PBE+D3(BJ) gives a neutral S-on-Se antisite (S_{Se}) in WSSe (R3m, #160) (36 atoms per supercell) a calculated largest energy gap near the Fermi level of 0.861 eV and a calculated energy of the lowest unoccupied state relative to the highest occupied state of 0.861 eV. When WSSe (R3m) is measured, the optical gap is 1.84 eV (film, 1 layer, photoluminescence band centre).

DFT-r2SCAN gives TaNbW2O8 (Cmm2) a cell volume per atom of 11.5 Å^3/atom.

DFT-PBEsol predicts that the (100) surface of InPb4Te5 (I4/mmm, #139) (4.5 Å thick film) has a surface formation energy of 0.25 J/m².

DFT (LDA) predicts that the (11-20) surface of Cu2InScO4 (P-3m1, #164) (4.9 Å thick film) has an electron affinity (EA) of 4.13 eV.

DFT-PBEsol gives the (110) surface of CoCuAl (F-43m, #216) (3.9 Å thick film) a DOS near E_F (about ±0.2 eV) of 0.974 states/eV per atom, a spin polarization ratio near the Fermi energy of -52.36 % and a maximum atom-resolved spin moment of 0.738 Bohr magnetons.

PET-OMat-S (machine-learned potential) predicts that the (11-20) surface of CdHgSSe (R3m) (4.2 Å film) has a surface formation energy of 0.17 J/m².

DFT-r2SCAN gives a neutral vacancy on the Au sublattice (V_{Au}) in KRbAu2 (Fm-3m, #225) (32 atoms per supercell) an avg. 1NN radial relaxation around the defect (+ outward, − inward) of 0.093 Å and a greatest distance moved by any host atom of 0.133 Å.

DFT-r2SCAN gives a neutral vacancy on the S sublattice (V_{S}) in MgPb2SSe2 (P-3m1, #164) (24 atoms per supercell) an avg. 1NN radial relaxation around the defect (+ outward, − inward) of -0.080 Å and a greatest distance moved by any host atom of 0.080 Å.

DFT-HSE06 gives the (11-20) surface of Ga2BAs3 (P3m1, #156) (5.8 Å thick film) a calculated minimum direct energy gap of 0.884 eV.

PET-OMAD-S (machine-learned potential) gives a neutral Sb-on-As antisite (Sb_{As}) in In3AsSb2 (P3m1, #156) (pure-element reservoirs, 24-atom supercell) a formation energy of 0.15 eV.

DFT-PBEsol predicts that a neutral vacancy on the Au sublattice (V_{Au}) (next to 7 In and 1 Sn) in Au2In3Sn (R3m, #160) (24 atoms per supercell) has an avg. 1NN radial relaxation around the defect (+ outward, − inward) of -0.128 Å and a greatest distance moved by any host atom of 0.162 Å.

DFT (LDA) gives In substituting for Cd in CdAs2 (I4122) (1 in 8) a calculated energy of the lowest unoccupied state relative to the highest occupied state of 0.000 eV.

PBE+rVV10L predicts that Y2Sc2InN5 (C2/m, #12) has a calculated largest energy gap near the Fermi level of 0.722 eV and a calculated energy of the lowest unoccupied state relative to the highest occupied state of 0.722 eV.

DFT-PBE predicts that YScIn4Al2N8 (Fmm2, #42) has a density of 6.546 g/cc, a mean NN distance of 2.208 Å, an a of 6.453 Å, a lattice parameter b of 9.229 Å, a unit cell dimension c of 12.94 Å and a mean separation ⟨d⟩ between scandium and its 6 closest neighbors of 2.248 Å.

DFT-PBE gives MgPb4SnSe4S2 (P2/m, #10) a mean separation ⟨d⟩ between sulfur and its 6 closest neighbors of 2.963 Å and a mean separation ⟨d⟩ between selenium and its 6 closest neighbors of 3.035 Å.

PET-OMat-S (machine-learned potential) predicts that a neutral vacancy on the N sublattice (V_{N}) (site 8 of 8) in SnGe3Si2N8 (Pm, #6) (pure-element reservoirs, 28-atom supercell) has a formation energy of 3.69 eV.

DFT-PBEsol predicts that I incorporated on the Se sublattice (I_{Se}) in wurtzite CdSe (P6_3mc, #186) (I doping level: 25%) (remark: doubtful) has a total spin moment m_s of the cell of 0.009 Bohr magnetons and a maximum atom-resolved spin moment of 0.002 Bohr magnetons.

DFT-PBEsol gives Hf2Zr2Si3GeO16 (P-4m2, #115) a density of 5.982 g/cc, a mean NN distance of 1.735 Å, an a of 6.614 Å, a unit cell dimension c of 6.043 Å, a mean separation ⟨d⟩ between silicon and its 4 closest neighbors of 1.636 Å and a mean separation ⟨d⟩ between germanium and its 4 closest neighbors of 1.736 Å.

PET-OMat-S+D3(BJ) (machine-learned potential) predicts that As incorporated on the Se sublattice (As_{Se}) (site 1 of 2) in rhombohedral InSe (1 in every 14 substituted) has a substitution energy of 1.31 eV.

DFT-PBE predicts that Al incorporated on the Si sublattice (Al_{Si}) (site 5 of 6) in Ge2Si3 (R3m, #160) (1 in every 24 substituted) (remark: doubtful) has a total spin moment m_s of the cell of 0.323 Bohr magnetons and a maximum atom-resolved spin moment of 0.012 Bohr magnetons.

DFT-PBEsol gives the (010) surface of WTa (Cmmm) (13.7 Å film) a mean NN distance of 2.735 Å, a film thickness (nucleus to nucleus) of 11.46 Å and a shortest interatomic distance of 2.676 Å.

DFT (LDA) predicts that Hg incorporated on the Li sublattice (Hg_{Li}) in LiBGeO4 (I-4, #82) ((001)-oriented, in-plane biaxial strain of -1.2%, 1 of 8 sites doped) (remark: doubtful: it includes the strain energy of another functional's geometry) has a substitution energy of 6.17 eV.

DFT (LDA) predicts that Ta incorporated on the W sublattice (Ta_{W}) (site 1 of 4) in W4S7Se (P3m1, #156) (1 in every 16 substituted) (remark: doubtful: it includes the strain energy of another functional's geometry) has a substitution energy of -0.66 eV.

DFT-PBEsol predicts that a freestanding sheet of ZrSSe has an electron band mass of 0.34 m₀.

PET-OMAD-S (machine-learned potential) gives Sn8Ge4Pb3Si (P3m1, #156) a ΔE_f of 0.14 eV atom⁻¹.

DFT-r2SCAN gives Al3InN4 (Cm, #8) a ΔE_f of -1.21 eV atom⁻¹.

DFT-PBE gives the (11-20) surface of delafossite AgRhO2 (R-3m, #166) (9.3 Å thick film) an electron affinity (EA) of 4.40 eV.

vdW-DF-C09 gives the (110) surface of RbInS2 (I-42d, #122) (7.8 Å thick film) an electron affinity (EA) of 2.49 eV.

DFT-PBEsol gives the (11-20) surface of CdMgSSe (P3m1, #156) (8.3 Å thick film) a surface formation energy of 0.42 J/m².

rigid-ion Morse (force field) predicts that BaSrZrSnO6 (I-4, #82) (remark: doubtful) has a bulk modulus B_0 of 159 GPa.

DFT-r2SCAN gives ScIn4AlN6 (Pm, #6) a density of 7.219 g/cc, a mean NN distance of 2.216 Å, an a of 5.574 Å, a lattice parameter b of 3.223 Å, a unit cell dimension c of 7.879 Å and a β angle of the conventional unit cell of 90.03 °.

DFT-HSE06 gives a freestanding sheet of ScSb3Se2Te4 (remark: doubtful) an ionization energy of 5.16 eV.